compound  space group  case  method  remark  result  lab value
cesium calcium fluoride Cs2CaF4  I4/mmm, No. 139  -  DFT (LDA)  -  computed E_gap 6.38 eV  -
CdSbS2Br  C2/m, No. 12  -  DFT-PBEsol  -  static εr 41.9  -
BaSrTiSnO6  Pmmm  +2.4% biaxial strain in the (100) plane, other dimensions held  DFT (LDA)  -  harmonic average of the effective mass of holes over crystal directions 1.100 m_0; ⟨σ∥⟩ (tension positive) 9.243 GPa  -
Fe-Pd compound Fe3Pd  R-3m, No. 166  -  WC  -  net magnetic moment μ 2.08 μ_B/atom  -
Y-Ga compound YGa2  P6/mmm, No. 191  -  DFT (LDA)  -  density of states within about 0.2 eV of the Fermi energy 0.436 states/eV per atom; average Fermi velocity 6.074 10⁵ m/s  -
Ru-Pt compound Ru4Pt  P-3m1, No. 164  -  DFT (r2SCAN)  -  density of states within about 0.2 eV of the Fermi energy 0.925 states/eV per atom  -
cadmium manganese selenide CdMnSe2  P-3m1, No. 164  -  DFT-PBEsol  not the ground state  net magnetic moment μ 1.23 μ_B/atom  -
Pb2HfTiO6  Pmm2  -  RPBE  doubtful  average electron effective mass 1.17 m_0  -
In7P4As2Sb  Cm, No. 8  -  DFT (r2SCAN)  -  average electron effective mass 0.04 m_0  -
magnesium mercury selenide MgHgSe2  R3m, No. 160  (10-10) biaxial strain, ε∥ = +2%, ε⊥ = 0  PET-OMat-S (machine-learned potential)  -  strain energy per atom 6.708 meV atom⁻¹; ⟨σ∥⟩ (tension positive) 1.784 GPa  -
hafnium molybdenum silicide HfMoSi  Pnma, No. 62  +1.12% shear deformation between [100] and [010]  DFT-PBE  -  density of states within about 0.4 eV of the Fermi energy 0.432 states/eV per atom  -
Zn2Hg2S3Se  Pmm2, No. 25  uniaxially strained by +0.8% along [100]  HSE06@PBE  -  computed Eg (direct) 1.168 eV  -
La3AlB  Pm-3m  -  PET-OMat-S (machine-learned potential)  -  cell volume per atom 29.5 Å3/atom  -
TiSi  Cmmm  +4.5% biaxial strain in the (001) plane, other dimensions held  DFT (LDA)  -  computed E_gap 0.00 eV  unstrained TiSi (Pnma): band gap = 0 eV (metallic, no gap)
Si3C5  P-43m, No. 215  under biaxial strain of -2.25% in the (001) plane  PBE+D3  -  strain energy per atom 15.94 meV atom⁻¹; ⟨σ∥⟩ (tension positive) -12.80 GPa  -
Sn4S5Se3  Cm, No. 8  under biaxial strain of -2% in the (001) plane  PET-MAD-S 1.6 (machine-learned potential)  -  cell volume per atom 24.1 Å3/atom  -
AgHgClBr  P3m1  -  DFT-PBEsol  -  density of states within about 0.2 eV of the Fermi energy 0.878 states/eV per atom; average Fermi velocity 1.575 10⁵ m/s  -
Nb-W-Al compound NbWAl  P-6m2, No. 187  -  DFT-PBEsol  without LO-TO splitting  highest optical phonon frequency at Γ 261 cm⁻¹  -
Cs4As3Cl3  Cm, No. 8  under biaxial strain of +2% in the (001) plane  DFT (r2SCAN)  -  cell volume per atom 43.4 Å3/atom  -
ThGeSe  I4/mmm, No. 139  lattice fixed to that of ThGeTe  DFT-PBEsol  -  minimum optical phonon frequency ω_min at the Γ point (imaginary modes negative) -58.95 cm⁻¹  -
Na2Mg2CSe  Pmm2, No. 25  -  DFT-PBEsol  -  cell volume per atom 21.7 Å3/atom  -
zircon-type hafnium silicate  -  -  DFT-PBEsol  doubtful  average electron effective mass 2.99 m_0  -
zirconium nickel antimonide Zr3Ni3Sb4  I-43d, No. 220  -  DFT-PBE  -  a-axis length 9.124 Å  a = 9.062 Å (295 K, diffraction)
wurtzite zinc sulphide  -  under biaxial strain of -3.6% in the (11-20) plane  DFT-PBEsol  -  computed Eg (direct) 2.052 eV  unstrained ZnS (2H, P63mc): band gap = 3.91 eV (2 K, gap at Gamma)